We ran HSE06 on MnLi$_{2}$Br$_{2}$Cl$_{2}$ (Pmm2) (superlattice with a 2 + 2 repeat) and found that its calculated electronic band gap is 4.38 eV. We ran r2SCAN on 3R-tungsten(IV) selenide and found that its calculated electronic band gap is 1.18 eV. Measurements on WSe2 (P63/mmc) find a band gap of 1.2 eV (indirect). We ran HSE06 on Zn$_{2}$CdSeTe$_{2}$ (C222) and found that its calculated electronic band gap is 0.74 eV. When GaAlCo$_{2}$Ir$_{2}$FeHf (P$\bar{4}$m2) (superlattice with a 1 + 1 repeat) is calculated with HSE06, the calculated electronic band gap is 0.00 eV. When ordered Sr$_{0.5}$Ca$_{0.5}$Pt$_{2}$Sb$_{2}$ (P4/nmm) (superlattice with a 2 + 2 repeat) is calculated with r2SCAN, the calculated electronic band gap is 0.00 eV. We ran MVS on HfZrCuAgSn4 (Pmm2) (1 + 1 superlattice) and found that its calculated electronic band gap is 0.00 eV. We ran HSE06 on ordered Mg$_{0.75}$Zn$_{0.25}$Se$_{0.25}$S$_{0.25}$Te$_{0.5}$ (Pmm2) (superlattice with a 1 + 1 repeat) and found that its calculated electronic band gap is 2.35 eV. We ran PBEsol on Ir$_{3}$SiGe (P2/m) (superlattice with a 1 + 1 repeat) and found that its calculated electronic band gap is 0.00 eV. We ran LDA on Pb$_{3}$NBi (P6$_{3}$/mmc) and found that its calculated electronic band gap is 0.00 eV. We ran r2SCAN+SOC on Ir$_{3}$Ru$_{3}$V$_{2}$ (R$\bar{3}$m) (superlattice with a 2 + 2 repeat) and found that its calculated electronic band gap is 0.00 eV. When MnLi$_{2}$Br$_{4}$ (Cmmm) is calculated with PBEsol+DMFT, the calculated electronic band gap is 4.71 eV. We ran LDA on tetragonal rutile tin(IV) oxide and found that its calculated electronic band gap is 0.78 eV. Measurements on it find a band gap of 3.5 eV (n-type electrode). When Au$_{2}$KAs (I$\bar{4}$2d) is calculated with HSE06 (remark: doubtful), the calculated electronic band gap is 1.22 eV. We ran WC on ordered KAl$_{0.5}$In$_{0.5}$Sb (Cm) (superlattice with a 1 + 1 repeat) and found that its calculated electronic band gap is 0.31 eV. When ordered Cr$_{2}$As$_{0.5}$P$_{0.5}$ (P4/nmm) (superlattice with a 2 + 2 repeat) is calculated with r2SCAN (remark: not the ground state), the calculated electronic band gap is 0.00 eV. When Sr$_{4}$SbBiO (I4mm) is calculated with PBEsol, the calculated electronic band gap is 0.89 eV. We ran HSE06 on NiSnBiSb (Pm) (1 + 1 superlattice) and found that its calculated electronic band gap is 0.00 eV. We ran HSE06 on Ti4IrCu (P4/mmm) and found that its calculated electronic band gap is 0.00 eV. We ran PBE0 on GaAlTe$_{3}$ (Imm2) (superlattice with a 1 + 1 repeat) and found that its calculated electronic band gap is 2.35 eV. We ran HSE06 on SnPbO2 (Pmn21) (2 + 2 superlattice) and found that its calculated electronic band gap is 2.20 eV. When BiYO$_{3}$ (P$\bar{3}$m1) (superlattice with a 2 + 2 repeat) is calculated with evGW@r2SCAN, the calculated electronic band gap is 3.42 eV. Experiment gives BiYO3 (defective fluorite-type cubic, Fm-3m) a smallest direct gap of 3.6 eV (film, spectroscopic ellipsometry and optical transmission). When HfZrAl (C2/m) (2 + 2 superlattice) is calculated with HSE06, the calculated electronic band gap is 0.00 eV. When Ca2Mg4Se3S3 (P2/c) (2 + 2 superlattice) is calculated with DD-RSH-CAM (remark: doubtful: the k-mesh, or the interpolation on it, may be too coarse), the calculated electronic band gap is 3.93 eV. We ran r2SCAN on SrMgNiPdSi2 (P2/m) (1 + 1 superlattice) and found that its calculated electronic band gap is 0.00 eV.